crystal  symmetry  system  theory  remark  result  expt.
BaHfN2  Pna21  -  a fit to the RPA's screening (on r2SCAN's bands)  -  range-separation parameter μ 1.31 Å⁻¹  -
monoclinic Sr5GdMg6O12  P21/m, no. 11  -  DFT (r2SCAN)  -  formation enthalpy -2.86 eV/atom  -
hexagonal KGa2Mo6N9  P-6m2, no. 187  -  DFT (r2SCAN)  -  magnetization M 0.00 Bohr magnetons per atom  -
Y2Be2SiO7  P-421m  -  DFT (r2SCAN)  -  volume 10.5 Å3/atom  volume = 10.50 Å³/atom (diffraction)
monoclinic Zn4Be3H4Te5  C2, no. 5  -  r2SCAN+rVV10  -  shear modulus of elasticity 28 GPa; elastic modulus (E) 69 GPa  -
BaPbAl4O2(BO3)4  R-3  -  hybrid DFT (HSE06)  -  theoretical minimum direct band gap 6.10 eV  -
orthorhombic Ba7Rh2Bi  Cmc21, no. 36  -  r2SCAN+rVV10  the magnetic order is undecided  maximum magnetic moment on an individual atom 0.06 Bohr magnetons; net magnetization 0.01 T; Fermi-level spin polarization magnitude 11 %  -
cubic ordered CsIn0.5Ga0.5F3  Fm-3m, no. 225  -  DFT (r2SCAN)  -  bulk elastic modulus 41 GPa  -
monoclinic ScV3O9  C2/m, no. 12  -  r2SCAN+U  -  volume 11.8 Å3/atom  -
WRu2Os  Pmmn  -  DFT (r2SCAN)  -  volume 14.2 Å3/atom  -
Ba2C3  C2/m  (001) surface, slab: large  the study of adsorption in HSE06 (starting from r2SCAN's structures)  -  adsorption energy E_ads of O at the HSE06 level 0.17 eV; adsorption energy E_ads of S at the HSE06 level -1.67 eV; oxygen adsorption energy minus sulfur adsorption energy with the HSE06 hybrid functional 1.84 eV  -
Cu3Au-type Pd3Pb(211)  -  -  DFT (r2SCAN)  -  E_surf 1.29 J m⁻²  -